Q: What does PBEsol+DMFT give for N2OSnTi4 [P-6m2]?
A: The largest lasting moment of a d shell in the paramagnet is 0.118 μB and the largest instantaneous moment of a d shell is 1.556 μB.

Task: estimate the rMS-RPBEl result for the Si_Sb defect in InPd2Sb [P-6m2] (1 in 8).
Answer: density of states within about 0.4 eV of the Fermi level 0.456 states/eV per atom

Q: What does PET-MAD-S 1.6 (machine-learned potential) give for La2GaAlSi4 [Amm2]?
A: The transverse speed of sound in a polycrystal is 3.027 km/s and the elastic Debye temperature is 366.1 K.

Task: estimate the r²SCAN result for the Ca_i⁰ defect in CaLa3Te4 [Cmmm] (32-atom cell).
Answer: largest shift of a host atom 0.432 Å

Task: estimate the HSE result for the Sn_Pb defect in AgBr4ClPb2 [C2/m] (1 in 6).
Answer: theoretical widest gap near the Fermi level 3.103 eV and theoretical gap between filled and empty levels 3.103 eV

Q: What does HSE give for a neutral Pd vacancy in Zr4PdAg [P4/mmm] (24-atom cell, from the pure elements) (remark: doubtful: it includes the strain energy of another functional's geometry)?
A: The formation energy is 2.54 eV.

Q: What does GGA-PBEsol give for the (11-20) surface of CGeSi6 [R3m] (7.4 Å film)?
A: The density of states within about 0.2 eV of the Fermi level is 0.252 states/eV per atom.

Task: estimate the mBJ result for Ge substituting for As in Al5P3AsSb [R3m] (1 in 4) (remark: doubtful: the moment doesn't fit the electron count, so bands are partly filled on this k-mesh).
Answer: theoretical widest gap near the Fermi level 0.804 eV and theoretical gap between filled and empty levels 0.000 eV

Q: What does r²SCAN give for the (110) surface of Al2Ir2NiRu3 [P4/mmm] (9.6 Å film)?
A: The surface energy is 2.70 J/m2.

Task: estimate the r²SCAN result for MgPd4Sn2Sr [R-3m].
Answer: lattice constant a 4.538 Å, lattice constant c 27.01 Å, density 8.012 g/cm³, mean distance to the nearest neighbour 2.724 Å and shortest distance between two atoms 2.543 Å

Task: estimate the PET-OMAD-S (machine-learned potential) result for the Sn_Mg defect in Cu2MgSi2Sr [P-3m1] (1 in 4).
Answer: substitution energy 1.37 eV

Task: estimate the DFT-LDA result for the (010) surface of Bi2SeTe2 [P21/m] (10.8 Å film) (remark: doubtful: the cell's symmetry or starting geometry may have kept it from a lower structure).
Answer: theoretical band gap 0.23 eV
Measurements on bulk Bi2SeTe2 (kawazulite, rhombohedral tetradymite-type, R-3m) find a band gap of 0.3 eV (single crystal, 295 K, infrared reflectance with Kramers-Kronig analysis).

Task: estimate the r²SCAN result for the Mn_Al defect in purple plague (AuAl2) (1 in 16).
Answer: lattice constant a 6.017 Å, mean distance from the doped site to its 4 nearest neighbours 2.651 Å and change in volume per atom 0.585 %

Task: estimate the r2SCAN+SOC result for the (100) surface of Ge2LaRhZn [I-4m2] (4.2 Å film) (remark: doubtful).
Answer: density of states within about 0.2 eV of the Fermi level 0.671 states/eV per atom

Q: What does HSE give for AgBaMg2Zn [I4mm] (remark: doubtful: it includes the strain energy of another functional's geometry)?
A: The formation energy is -0.17 eV/atom.

Q: What does DFT-LDA give for the Al_Sn defect (next to 3 S and 3 Te) in ordered SnS1.5Te0.5 [P3m1] (1 in 8)?
A: The density of states within about 0.4 eV of the Fermi level is 0.235 states/eV per atom.

Q: What does r²SCAN give for W2P3 [C2/m]?
A: The density of states within about 0.4 eV of the Fermi level is 0.327 states/eV per atom.

Q: What does GGA-PBEsol give for the (100) surface of AsAuTe [C2/m] (11.8 Å film)?
A: The density of states within about 0.2 eV of the Fermi level is 0.459 states/eV per atom.

Q: What does BEEF-vdW give for N4YZr3 [Cmmm]?
A: The density of states within about 0.4 eV of the Fermi level is 0.295 states/eV per atom.

Q: What does HSE give for the (101) surface of Cu2Ti3 [I4/mmm] (12.0 Å film)?
A: The density of states within about 0.2 eV of the Fermi level is 0.647 states/eV per atom.

Q: What does DFT-LDA give for the B_i⁰ defect in CInZr2 [R-3m] (52-atom cell)?
A: The density of states within about 0.4 eV of the Fermi level is 0.354 states/eV per atom.

Task: estimate the PBEsol+DMFT result for the Pt_Ga⁰ defect in GaPtV [Cmcm] (24-atom cell).
Answer: largest lasting moment of a d shell in the paramagnet 1.489 μB and largest instantaneous moment of a d shell 2.343 μB

Task: estimate the r²SCAN result for the Mo_Ta defect in wolframite-type scandium tantalate [P2/c] (1 in 4).
Answer: substitution energy 4.17 eV

Q: What does TASK give for IS2SbSr [P21/m]?
A: The theoretical band gap is 2.55 eV.